{"formula": "ScAl7N8", "sg": "#8", "xc": "r²SCAN", "modulus of rigidity [GPa]": 109, "modulus of elasticity in tension [GPa]": 276}
{"formula": "TmTaC2", "sg": "#62", "xc": "r²SCAN", "modulus of rigidity [GPa]": 112, "modulus of elasticity in tension [GPa]": 281}
{"formula": "Sr3Al2N4", "sg": "#52", "xc": "r²SCAN", "modulus of rigidity [GPa]": 49, "modulus of elasticity in tension [GPa]": 126}
{"formula": "Al2Si2O7", "sg": "#2", "xc": "r²SCAN", "modulus of rigidity [GPa]": 169, "modulus of elasticity in tension [GPa]": 418}
{"formula": "Na3AuO2", "sg": "#72", "xc": "r²SCAN", "modulus of rigidity [GPa]": 32, "modulus of elasticity in tension [GPa]": 82}
{"formula": "Heusler ScPd2Sn", "xc": "r²SCAN", "modulus of rigidity [GPa]": 38, "modulus of elasticity in tension [GPa]": 103}
{"formula": "Re2GaAl", "sg": "#99", "xc": "r²SCAN", "modulus of rigidity [GPa]": 151, "modulus of elasticity in tension [GPa]": 375}
{"formula": "SrY2Sc7As2S8", "sg": "#12", "xc": "r²SCAN", "modulus of rigidity [GPa]": 57, "modulus of elasticity in tension [GPa]": 141}
{"formula": "Sc2TiN3", "sg": "#164", "xc": "r²SCAN", "modulus of rigidity [GPa]": 187, "modulus of elasticity in tension [GPa]": 445}
{"formula": "LiSc3Sb2Te2", "sg": "#166", "xc": "r²SCAN", "modulus of rigidity [GPa]": 29, "modulus of elasticity in tension [GPa]": 72}
{"formula": "calcite-type magnesium carbonate", "xc": "r²SCAN", "modulus of rigidity [GPa]": 72, "modulus of elasticity in tension [GPa]": 179, "measured": "shear modulus = 68 GPa (Voigt-Reuss-Hill average of ultrasonic constants), Young's modulus = 169.7 GPa (magnesite)"}
{"formula": "TaW2C3", "sg": "#189", "xc": "r²SCAN", "modulus of rigidity [GPa]": 239, "modulus of elasticity in tension [GPa]": 589}
{"formula": "Sr5Nb2O10", "sg": "#5", "xc": "r²SCAN+rVV10", "modulus of rigidity [GPa]": 51, "modulus of elasticity in tension [GPa]": 132}
{"formula": "Ni8CuZn2Si12P", "sg": "#216", "xc": "GGA-PBEsol", "modulus of rigidity [GPa]": 47, "modulus of elasticity in tension [GPa]": 129}
{"formula": "MgZnSnGeN4", "sg": "#7", "xc": "r²SCAN", "modulus of rigidity [GPa]": 80, "modulus of elasticity in tension [GPa]": 206}
{"formula": "tetradymite-type Bi2TeSe2", "xc": "r²SCAN", "modulus of rigidity [GPa]": 14, "modulus of elasticity in tension [GPa]": 34}